Task: estimate the r2SCAN+rVV10 result for AgTiIO$_6$ in P312, No. 149.
Answer: compression modulus 89 GPa

Task: estimate the r2SCAN+U+rVV10 result for InCrBr$_7$ in P$\bar{1}$, No. 2.
Answer: maximum on-site magnetic moment 2.90 μB, μ$_{0M}$ 0.00 T and energetic preference for ferromagnetism over the lowest-lying alternative ordering -1 meV per magnetic atom

Task: estimate the r2SCAN+rVV10 result for AlNbMoO$_7$ in P2$_1$, No. 4.
Answer: mean atomic volume 11.4 Å³/atom

Task: estimate the r2SCAN meta-GGA result for the (311) facet of PdTiF$_6$ in Fm$\bar{3}$m, No. 225 (remark: may be polar).
Answer: γ$_{surf}$ 0.62 J m⁻²

Q: What does r2SCAN meta-GGA give for FeScGaIrO$_6$ in P3m1, No. 156?
A: The mean atomic volume is 10.9 Å³/atom.

Task: estimate the r2SCAN meta-GGA result for the (001) facet of NaTcO(AsO$_4$) in Pnma, No. 62.
Answer: γ$_{surf}$ 0.59 J m⁻²

Task: estimate the r2SCAN+rVV10 result for NaIn2Bi in I4/mmm.
Answer: shear elastic modulus 12 GPa and E-modulus 33 GPa

Task: estimate the r2SCAN meta-GGA result for AgFe3S5 in P21.
Answer: compression modulus 32 GPa

Task: estimate the r2SCAN meta-GGA result for Hf$_4$O$_5$H$_6$ in P2$_1$/m, No. 11.
Answer: ρ 10.31 g/cc, E$_{compound}$ − E$_{competing}$ phases 12 meV per atom, cohesive energy E$_c$ 5.65 eV atom⁻¹ and N(E$_F$) 0.01 per eV per atom

Q: What does PBEsol+DMFT at 600 K give for NaCa$_3$RuO$_6$ in R$\bar{3}$c, No. 167 (double counting: following, bands: pbesol, kelvin: 600)?
A: The magnetic-ion contribution to the states at the poorer edge of the DMFT gap (0 if there is no gap or a wide band sets it) is 50 %.

Task: estimate the r2SCAN+rVV10 result for BAsF6 in P1.
Answer: ΔE$_f$ -2.63 eV atom⁻¹

Q: What does r2SCAN meta-GGA give for GdAlO2 in P4/mmm?
A: The ΔE$_f$ is -2.77 eV atom⁻¹.

Task: estimate the r2SCAN meta-GGA result for kyanite (Al2SiO5) in P-1.
Answer: shear elastic modulus 134 GPa and E-modulus 327 GPa
In experiments on it, the shear modulus is 96.6 GPa (kyanite, 298 K). In experiments on Al2SiO5 (sillimanite, Pnma), the Young's modulus is 236 GPa (single crystal, isotropic average).

Task: estimate the r2SCAN meta-GGA result for the (231) facet of VAu$_4$ in I4/m, No. 87.
Answer: WF 4.81 eV

Task: estimate the HSE06 hybrid DFT result for SnS$_3$ in P2$_1$/m, No. 11.
Answer: calculated minimum direct energy gap 1.03 eV

Task: estimate the r2SCAN+U result for La$_4$MgTi$_3$O$_{12}$ in P$\bar{1}$, No. 2 (remark: not an altermagnet).
Answer: current spin polarization along the optimal direction 0.00 %, largest altermagnetic band splitting 0.00 eV and mean altermagnetic band splitting 0.000 eV

Q: What does HSE06 hybrid DFT give for W$_{11}$O$_4$N$_{16}$ in Cm, No. 8?
A: The magnetic moment is 0.00 μB per atom.

Task: estimate the r2SCAN+U result for FePtInO$_5$ in P$\bar{1}$, No. 2.
Answer: ΔE$_f$ -1.32 eV atom⁻¹

Task: estimate the r2SCAN+U result for KBa$_2$SrCrTiRu$_2$O$_{12}$ in Cmme, No. 67.
Answer: mean atomic volume 12.3 Å³/atom

Task: estimate the r2SCAN+U result for Ti$_3$OsReO$_{10}$ in P$\bar{4}$2$_1$m, No. 113.
Answer: mean atomic volume 10.7 Å³/atom

Q: What does revTPSS give for FeCo$_2$Ga$_2$Ge in Cmmm, No. 65?
A: The ρ is 7.72 g/cc and the N(E$_F$) is 0.36 per eV per atom.

Q: What does r2SCAN meta-GGA give for Ag$_2$ZrGa in Pmma, No. 51?
A: The ρ is 8.54 g/cc, the E$_{compound}$ − E$_{competing}$ phases is 23 meV per atom and the N(E$_F$) is 0.41 per eV per atom.

Q: What does r2SCAN meta-GGA give for the (110) facet of D03 FeCo$_3$?
A: The γ$_{surf}$ is 2.45 J m⁻².

Task: estimate the vdW-DF-cx result for PdS2O7 in I4/m.
Answer: mean atomic volume 16.4 Å³/atom

Q: What does r2SCAN meta-GGA give for LiBe$_4$P$_3$ in I$\bar{4}$m2, No. 119?
A: The magnetic moment is 0.00 μB per atom.

Q: What does r2SCAN+rVV10 give for ScHf(CN3)(CN2) in P21/m?
A: The mean atomic volume is 10.7 Å³/atom.

Q: What does r2SCAN meta-GGA give for Sc$_2$O$_3$ (scandium sesquioxide) in R$\bar{3}$c, No. 167?
A: The compression modulus is 189 GPa.
Experiment gives Sc2O3 (Ia-3) a bulk modulus of 188 GPa (isothermal).

Q: What does r2SCAN meta-GGA give for Zn$_3$ZrO$_5$ in Cmcm, No. 63?
A: The ΔE$_f$ is -2.19 eV atom⁻¹.

Q: What does r2SCAN meta-GGA give for Mn$_2$HfSe$_4$ in Cmmm, No. 65?
A: The ρ is 6.30 g/cc, the E$_{compound}$ − E$_{competing}$ phases is 38 meV per atom and the cohesive energy E$_c$ is 4.44 eV atom⁻¹.

Task: estimate the r2SCAN meta-GGA result for Fe6H in P4/nmm.
Answer: magnetic moment 2.24 μB per atom

Q: What does HSE06+D3 give for NbSeO$_4$ in P1, No. 1?
A: The ΔE$_f$ is -1.78 eV atom⁻¹.

Q: What does r2SCAN meta-GGA give for MoCrSi in Pnma, No. 62?
A: The magnetic moment is 0.00 μB per atom.